Simulation summary

Crystal; Space group; System; experiment; Functional; Remark; Result
beta-Ga2O3; C2/m; -; smallest direct gap 4.9 eV (β, ARPES); BLYP; -; calculated lowest direct bandgap 2.293 eV
cubic Mg3ZnO4; Pm-3m; -; -; HSE06@PBE; -; calculated lowest direct bandgap 4.865 eV
trigonal SnPtS4; P-3m1; -; -; AM05; -; conduction-band effective mass 0.40 m_e
trigonal Fe2Pd; P-3m1; -; -; DFT-PBEsol; -; V/N 13 Å3/atom
rhombohedral Ag2BiNbO6; R-3; under 2 GPa; -; DFT-PBE; -; "unit-cell parameter a 5.649 Å; c lattice constant 14.16 Å; crystallographic density Dx 7.812 g/cm^3; average distance from each atom to its closest neighbor 2.079 Å; mean distance between the silver site and the 3 closest atoms 2.308 Å"
orthorhombic HfZrN; Cmmm; under 16 GPa; -; LAK; -; Fermi-level density of states 0.379 states/eV per atom
monoclinic Ga6P4SbAs; Cm; -; -; DFT-PBE; doubtful: it includes the strain energy of another functional's geometry; formation energy from the elements -0.3 eV/atom
trigonal GaAlN2; P3m1; -2% equibiaxial strain in (0001); -; DFT-PBE; -; conduction-band effective mass 0.24 m_e
monoclinic Nb3TiO8; C2/m; -; -; rSCAN; -; "D(E) averaged from about 0.4 eV below to about 0.4 eV above EF 0.423 states/eV per atom; spin polarization near the Fermi level 39.25 %"
SiO2; C2; -; SiO2 (P3221): volume 12.56 Å³/atom (298 K, diffraction); BKS (force field); -; V/N 18 Å3/atom
fluorite-type SnO2; Fm-3m; at the lattice parameters of ZrO2; unstrained SnO2 (tetragonal): band gap 3.6 eV (bulk value); RPBE; -; calculated energy gap 0.0 eV
monoclinic MgCd4ZnTe6; Cm; +1% equibiaxial strain in (001); -; DFT (r2SCAN); -; conduction-band effective mass 0.11 m_e
rock-salt NiO; -; -1.2% equibiaxial strain in (001); unstrained NiO (rhombohedrally distorted rocksalt, antiferromagnetic, Fm-3m): ordered moment 1.9 μB (for Ni, 7.7 K, neutron powder diffraction); LDA (VWN); "not the ground state; doubtful"; "D(E) averaged from about 0.2 eV below to about 0.2 eV above EF 0.990 states/eV per atom; Fermi velocity averaged over the Fermi surface 4.003 10⁵ m/s; highest spin moment of any atom 0.000 μB"
BeGa2O4; P21/m; +2.4% biaxial strain in the (001) plane; -; DFT-PBE; -; "longest Ga bond length in the first coordination shell 1.914 Å; out-of-plane strain normal to (001) -2.396 %"
hexagonal Sn6SiO8; P63mc; -1.6% equibiaxial strain in (0001); unstrained Sn6SiO8 (P63mc): volume 18.77 Å³/atom (diffraction); DFT-PBEsol; -; V/N 18 Å3/atom
trigonal IrCuAl3; P3m1; -; -; PET-OMat-S (machine-learned potential); -; formation energy from the elements -0.6 eV/atom